DFT results

Q: What does PET-OMat-S (machine-learned potential) give for Al₆GaP₃As₄ (R3m)?
A: The B_0 is 72 GPa.

Task: estimate the DFT (PBEsol) result for Y₄SbS₃ (I4/mmm).
Answer: B_0 88 GPa

Q: What does SevenNet-l3i5 (machine-learned potential) give for Nb₃Mo₂WRu₃Ni₃ (P1̄)?
A: The B_0 is 218 GPa.

Task: estimate the DFT (PBEsol) result for HgCd₃S₂Te₂ (P3m1).
Answer: B_0 48 GPa

Q: What does PET-MAD-S 1.6 (machine-learned potential) give for TiNbN2 (Pmm2)?
A: The B_0 is 258 GPa.

Q: What does DFT (PBEsol) give for Hf₂TiMnAl₃ (P6mm)?
A: The B_0 is 112 GPa.

Task: estimate the r2SCAN meta-GGA result for Eu2BiSb2 (Immm).
Answer: B_0 45 GPa

Q: What does HSE06 hybrid DFT give for HfTiPt₂W₂ (Imm2)?
A: The B_0 is 226 GPa.

Task: estimate the MACE-MPA-0 (machine-learned potential) result for HfVW (P3m1).
Answer: B_0 153 GPa

Task: estimate the PET-OMAD-S (machine-learned potential) result for TiCuRhGa (F-43m).
Answer: B_0 168 GPa

Task: estimate the DFT (PBEsol) result for CaPdAu (Imma).
Answer: B_0 106 GPa

Q: What does N12 give for Cu2ZnTiS4 (I-42m)?
A: The B_0 is 84 GPa.

Task: estimate the DFT (PBEsol) result for Ga₄As₃Bi (P4̄3m).
Answer: B_0 60 GPa

Q: What does DFT (PBEsol) give for TaNbSi₂C₄ (P3m1)?
A: The B_0 is 210 GPa.

Task: estimate the DFT (PBEsol) result for Mg₂CdZnO₄ (Cm).
Answer: B_0 118 GPa

Task: estimate the DFT (PBEsol) result for Ta₂NbMoP₄ (Pmm2).
Answer: B_0 216 GPa

Task: estimate the r2SCAN meta-GGA result for InAlPAs (R3m).
Answer: B_0 72 GPa

Q: What does PET-OMat-S (machine-learned potential) give for Hg5SeTe4 (I-4m2)?
A: The B_0 is 33 GPa.

Q: What does optB88-vdW give for SrLiAs (P-6m2)?
A: The B_0 is 39 GPa.

Task: estimate the DFT (PBEsol) result for KCuS (Pnma).
Answer: B_0 19 GPa

Task: estimate the DFT (PBEsol) result for HfPdGa₂ (P4/mmm).
Answer: B_0 140 GPa

Task: estimate the DFT (PBEsol) result for La₃Au₃BiSbPH₃ (R3).
Answer: B_0 80 GPa

Task: estimate the WC result for AgGaGeSe₄ (I4̄).
Answer: B_0 37 GPa

Q: What does HSE06 hybrid DFT give for LiCaScF6 (P-6)?
A: The B_0 is 92 GPa.

Task: estimate the DFT (PBEsol) result for Ti₂Zr₄B₃C (C2).
Answer: B_0 145 GPa

Task: estimate the PET-OMAD-S (machine-learned potential) result for rock-salt GaTe (Fm3̄m).
Answer: B_0 56 GPa
When GaTe (C2/m) is measured, the bulk modulus is 30 GPa (lattice constants under pressure).

Task: estimate the rVV10 result for TiHfTaSe₆ (P3m1).
Answer: B_0 39 GPa

Q: What does MACE-MPA-0 (machine-learned potential) give for CsRbNa2Ti2O6 (Amm2)?
A: The B_0 is 50 GPa.

Task: estimate the SevenNet-l3i5 (machine-learned potential) result for La₂GaSn (Amm2).
Answer: B_0 46 GPa

Task: estimate the SevenNet-l3i5 (machine-learned potential) result for MgAu2Sn (Pm) (remark: doubtful).
Answer: B_0 69 GPa

Q: What does DFT (PBEsol) give for Sc3AlGeO8 (Cm)?
A: The B_0 is 138 GPa.

Q: What does DFT (PBEsol) give for CuInGa₄S₈ (P4̄2m)?
A: The B_0 is 48 GPa.